CsCl-type CoSi in Pm-3m, #221, under biaxial strain of +3.6% in the (111) plane
functional: DFT (r2SCAN)
density of states within about 0.2 eV of the Fermi level: 0.331 states/eV per atom
mean Fermi velocity: 3.489 10⁵ m/s
spin polarisation near the Fermi level: -39.46 %
largest spin moment on one atom: 0.964 μB
energy relative to the unstrained cell: 29.00 meV/atom
mean in-plane stress, positive in tension: 11.38 GPa

HfNbNi2 in P4/mmm, #123
functional: DFT-PBEsol
lowest optical phonon at the zone centre (negative if imaginary): 93.56 cm⁻¹

BaPbOS in R3m, #160, +2% uniaxial deformation along [0001], cell otherwise fixed
functional: DFT-PBE
mean distance to the nearest neighbour: 2.768 Å
shortest distance from Pb to its first shell of neighbours: 2.882 Å
longest distance from Pb to its first shell of neighbours: 2.999 Å

HfTiS2Se2 in C2, #5
functional: DFT-PBEsol
mean electron effective mass: 1.28 electron masses

Mg5Hg in P2/m, #10
functional: DFT-PBEsol
density of states within about 0.4 eV of the Fermi level: 0.354 states/eV per atom

Ni3Al in Fm-3m, #225, 12 GPa
functional: EAM (force field)
volume: 10.1 Å³ per atom

CaGeSn2O6 in P4/mmm
functional: MS2
mean electron effective mass: 0.33 electron masses

Cs2PbZnBr6 in Pmm2, at 3 GPa
functional: PET-OMat-S (machine-learned potential)
volume: 34.0 Å³ per atom

GeZnTe2 in R-3m, #166
functional: SevenNet-0 (machine-learned potential)
remark: without LO-TO splitting
highest zone-center phonon frequency: 141 cm⁻¹

NbMoV2S8 in Pmmm, #47
functional: DFT-PBE
volume: 18.6 Å³ per atom

NaFeMnO4 in Imma, #74, +0.75% [001] uniaxial strain
functional: DFT-PBE
calculated band gap: 0.00 eV

ZrGeTiSiO8 in I-4m2, at 10 GPa
functional: DFT-PBEsol
hole mass (harmonic mean over directions): 6.357 m_e

Sr2TiSnO6 in Fm-3m
functional: DFT-PBE
volume: 13.1 Å³ per atom

h-ScN in P63/mmc
functional: SCAN
formation energy: -2.10 eV per atom
experiment: ScN (NaCl type, Fm-3m): formation enthalpy = -297.9 kJ/mol (298 K)

W2MoSi6 in C222, #21, 4 GPa
functional: DFT-PBE
calculated band gap: 0.00 eV

Pb3S2Se in I4/mmm, #139, under biaxial strain of +0.5% in the (001) plane
functional: DFT-PBEsol
energy relative to the unstrained cell: 0.586 meV/atom
mean in-plane stress, positive in tension: 0.753 GPa

ReRu3 in P6_3/mmc, #194, under biaxial strain of +1.5% in the (10-10) plane
functional: PET-OMAD-S (machine-learned potential)
volume: 13.9 Å³ per atom

Sn2Sb2Se5 in Cm, #8, -1% [100] uniaxial strain
functional: DFT (LDA)
energy relative to the unstrained cell: 0.517 meV/atom
uniaxial stress, positive in tension: -0.605 GPa

Cr2Ga in I4/mmm, #139, keeping the Cr2Al lattice
functional: DFT (r2SCAN)
lowest optical phonon at the zone centre (negative if imaginary): 210.2 cm⁻¹

Hg3S2Se in P3m1, #156
functional: PW91
volume: 28.3 Å³ per atom

AlBN2 in Amm2, #38
functional: rev-vdW-DF2
calculated smallest direct gap: 3.023 eV

ZrRe2O8 in P-3m1, #164, keeping the ZrMo2O8 lattice
functional: PBE+D3(BJ)
calculated band gap: 0.00 eV

MoIrSiGe in Pmm2, at 6 GPa
functional: DFT-PBE
volume: 13.9 Å³ per atom

Sc5GaN6 in P4/mmm, #123, under biaxial strain of -1% in the (001) plane
functional: DFT-PBE
remark: doubtful: the gap is so narrow that the bands may be crossed or inverted
calculated smallest direct gap: 0.032 eV

L1₁-ordered PtCu, 3 GPa
functional: DFT-PBEsol
lattice constant a: 2.685 Å
lattice constant c: 12.71 Å
density: 16.23 g/cm³
mean distance to the nearest neighbour: 2.625 Å
shortest distance from Pt to its first shell of neighbours: 2.625 Å
longest distance from Pt to its first shell of neighbours: 2.685 Å
experiment: PtCu (L1_1 (rhombohedral, ordered), R-3m) at ambient pressure: a = 2.7, c = 12.9 Å; PtCu (rhombohedral mineral, R-3m) at ambient pressure: density = 15.63 g/cm³ (calculated from X-ray cell)

AlGaSnO5 in P2/m, #10
functional: SevenNet-l3i5 (machine-learned potential)
volume: 11.7 Å³ per atom

TaSiC2 in P3m1
functional: PET-OMat-S (machine-learned potential)
formation energy: 0.02 eV per atom

ScBiO3 in R3c
functional: SevenNet-0 (machine-learned potential)
volume: 14.1 Å³ per atom
experiment: ScBiO3 (C2): volume = 13.73 Å³/atom (diffraction)

In5AlSb6 in Cm
functional: DFT-PBE
remark: without LO-TO splitting
highest zone-center phonon frequency: 282 cm⁻¹

Ba2AlTaO6 in Fm-3m
functional: SevenNet-l3i5 (machine-learned potential)
bulk modulus: 164 GPa

Ga4Cl7 in R-3m
functional: DFT-PBEsol
hole mass (harmonic mean over directions): 2.609 m_e

FeCo3 in Pmm2
functional: DFT (LDA)
net magnetic moment: 1.67 μB per atom